First-principles data

At the LDA level, Ge_{As} (8-fold site) in CsMg4As3 [No. 123] (1 out of 12) (remark: doubtful: it includes the strain energy of another functional's geometry) shows a ΔE_sub of 1.67 eV.
According to BEEF-vdW, Ti2NbAl5(100) [No. 139] (9.8 Å slab) has a density of electronic states g(E) within roughly 0.2 eV on either side of the Fermi level of 0.663 states/eV per atom.
At the HISS+SOC level, La2CrO6(001) [No. 15] (8.0 Å slab) shows a computed E_gap of 4.09 eV. As measured, bulk La2CrO6 (C2/c) has a band gap of 2.39 eV (powder, diffuse reflectance absorption edge).
At the r2SCAN level, CaMn2SnO6 [No. 146] shows a largest on-site spin moment of 4.105 μ_B.
According to r2SCAN, Co4PdNi(11-20) [No. 156] (3.8 Å slab) has a specific surface energy of 2.25 J m-2.
At the PBEsol level, the (100) surface of PbO2 [Pnnm] (12.5 Å film) shows a specific surface energy of 0.83 J m-2.
According to r2SCAN, P_{S} (site 3 of 5) in Mg4Zn4S5Te3 [No. 156] (1 out of 15) has a ΔE_sub of 2.12 eV.
According to PBEsol, Hf2Nb2CN3 [No. 10] (remark: without LO-TO splitting) has a maximum zone-center phonon frequency (no LO-TO splitting) of 736 cm⁻¹.
At the PET-OMAD-S+D3(BJ) (machine-learned potential) level, SrMg5TeSe5 [No. 1] shows a polycrystalline shear wave velocity of 2.827 km s⁻¹ and a Debye temperature derived from elastic moduli of 334.6 K.
According to r²SCAN+rVV10, Cr_{Co} in Co3Si [No. 194] (1 out of 18) (remark: doubtful: the cells may be in different spin or electronic states, so their differences needn't come from the stated change) has a density of electronic states g(E) within roughly 0.4 eV on either side of the Fermi level of 0.902 states/eV per atom.
According to r2SCAN, HT-TiPtGe(001) (7.5 Å slab) has a density of electronic states g(E) within roughly 0.2 eV on either side of the Fermi level of 0.749 states/eV per atom.
According to HISS, the (11-20) surface of CdSnS2 [P63mc] (10.2 Å film) (remark: doubtful: it includes the strain energy of another functional's geometry) has a specific surface energy of 0.14 J m-2.
According to v2-sregTM, a neutral H interstitial in Ca4HfNb3N8 [R-3m] (32-atom cell) has a density of electronic states g(E) within roughly 0.4 eV on either side of the Fermi level of 0.271 states/eV per atom.
According to r2SCAN, the (110) surface of eta-Mn3N2 [I4/mmm] (4.0 Å film) (remark: not the ground state) has a specific surface energy of 1.15 J m-2.
At the PBEsol+SOC level, a neutral Y vacancy in YSeF [P4/nmm] (24-atom cell) (remark: doubtful) shows a net spin magnetic moment per cell of 0.079 μ_B and a largest on-site spin moment of 0.026 μ_B.
According to HSE06, InGaAl2N4 [No. 12] has a computed largest spacing between adjacent energy levels near the Fermi level of 3.380 eV and a computed occupied-unoccupied gap of 3.380 eV.
At the PET-OMat-S (machine-learned potential) level, Cs2MgCdSbAs [No. 24] shows a volume of 35.5 Å³/atom.
At the HSE06 level, the (110) surface of NbWO4 [I41md] (9.8 Å film) (remark: doubtful: it includes the strain energy of another functional's geometry) shows a specific surface energy of 1.08 J m-2.
According to r²SCAN+rVV10, a neutral O vacancy in BaFeO6I [P312] (27-atom cell) (remark: not the ground state) has a net spin magnetic moment per cell of 15 μ_B and a largest on-site spin moment of 4.009 μ_B.
According to EAM (force field), Ta4Mo [No. 166] (remark: without LO-TO splitting) has a maximum zone-center phonon frequency (no LO-TO splitting) of 186 cm⁻¹.
At the sX-LDA level, the (11-20) surface of CsAcSSe [R3m] (6.7 Å film) (remark: doubtful: it includes the strain energy of another functional's geometry) shows a specific surface energy of 0.66 J m-2.
According to r2SCAN, Sn_{In} in Ag3In [No. 194] (1 out of 6) has a density of electronic states g(E) within roughly 0.4 eV on either side of the Fermi level of 0.301 states/eV per atom.
According to SevenNet-l3i5 (machine-learned potential), Y4IrIn [F-43m] has a formation energy of -0.60 eV/atom.
According to HSE06, Pb substituting for Bi in Y3Sc3RuBi2 [P31m] (1 in 6) (remark: doubtful: the average over energy may be far from the value at the Fermi level itself, and can even change the other way) has a density of electronic states g(E) within roughly 0.4 eV on either side of the Fermi level of 0.631 states/eV per atom.
At the vdW-DF-cx level, Fe2Co2Ni [I4mm] shows a magnetic moment of 1.71 Bohr magnetons per atom.
According to HSE06, Ga3NP2(010) [No. 44] (16.4 Å slab) has an EA of 4.57 eV.
At the MACE-MPA-0 (machine-learned potential) level, the (001) surface of ZrPtGa2 [Pnma] (19.7 Å film) shows a specific surface energy of 1.57 J m-2.
According to r2SCAN, Cr_{Ti} in rock-salt titanium carbide (doped with 12.5% chromium) has a density of electronic states g(E) within roughly 0.4 eV on either side of the Fermi level of 0.288 states/eV per atom, a spin polarization near the Fermi level of 55.61 %, a net spin magnetic moment per cell of 2.084 μ_B and a largest on-site spin moment of 1.765 μ_B.
At the r2SCAN level, Ca_{Sc} in ScCrS3 [No. 148] (1 out of 6) shows a net spin magnetic moment per cell of 17 μ_B and a largest on-site spin moment of 2.873 μ_B.
According to PBEsol, LaIrCoO6 [No. 149] has a density of electronic states g(E) within roughly 0.2 eV on either side of the Fermi level of 0.501 states/eV per atom, a spin polarization near the Fermi level of 8.26 %, an isotropic shear modulus μ (Hill approximation) of 48.52 GPa, a Hill-averaged Young's modulus of 131.6 GPa, a single-crystal elastic constant C11 of 249.6 GPa and a single-crystal elastic constant C12 of 145.4 GPa.
At the r²SCAN+rVV10 level, Ni_{Pt} in PtPdF5 [No. 15] (1 out of 4) shows a density of electronic states g(E) within roughly 0.4 eV on either side of the Fermi level of 0.205 states/eV per atom, a spin polarization near the Fermi level of 2.22 %, a net spin magnetic moment per cell of 1.998 μ_B and a largest on-site spin moment of 1.700 μ_B.
At the LDA level, Pd2AuCuSn4(11-20) [No. 164] (10.3 Å slab) shows a density of electronic states g(E) within roughly 0.2 eV on either side of the Fermi level of 0.488 states/eV per atom.